crystal, symmetry, system, functional, remark, atomic volume [Å3/atom], lab value
ScYC, "P2/m, No. 10", uniaxial strain ε = +1.6% along [010], HISS+SOC, -, 20.5, -
SrSbAsO6, "P312, No. 149", -, PET-OMAD-S+D3(BJ) (machine-learned potential), -, 13.3, -
NbIn, P21/m, -, MACE-MPA-0 (machine-learned potential), -, 19.6, -
SrBrCl, "F-43m, No. 216", -, LDA, -, 28.6, -
Hg3CdMgS5, "R3m, No. 160", "(10-10) biaxial strain, ε = -1.5%", PBEsol+D3(BJ), -, 23.9, -
Sb2GaP3, "R3, No. 146", -, OFR2, -, 24.9, -
LiH3O2, "C2/m, No. 12", -, HSE06+D3, -, 7.3, volume = 7.59 Å³/atom (diffraction)
Al2Ga2P3Sb, "C2, No. 5", -, PBEsol, -, 22.2, -
SnRu2Ba, "R-3m, No. 166", -, SCAN+rVV10, -, 26.2, -
Mg2SeS, "Pmc2_1, No. 26", -, r2SCAN, -, 24.3, -
B7N4As3, "I-4m2, No. 119", -, r2SCAN, -, 8.9, -
InPS3, "Immm, No. 71", -, r2SCAN, -, 24.9, -
InAgGeSe4, "I-4, No. 82", uniaxial strain ε = +1% along [001], PBEsol, -, 25.5, -
N3SO2F, "Cc, No. 9", -, rVV10, doubtful: two programs disagree under rVV10, 14.0, -
ReK2RbO4, "I-4, No. 82", "(001) biaxial strain, ε = -1.6%", SevenNet-0 (machine-learned potential), -, 20.8, -
Sn3Cd5Se8, "R-3m, No. 166", -, PET-OMat-S (machine-learned potential), -, 25.3, -